Computed values

With HSE06@PBE, we obtain for cubic TaKO3 a calculated smallest direct gap of 4.534 eV. In the lab, it shows a smallest direct gap of 4.15 eV (295 K, spectroscopic ellipsometry).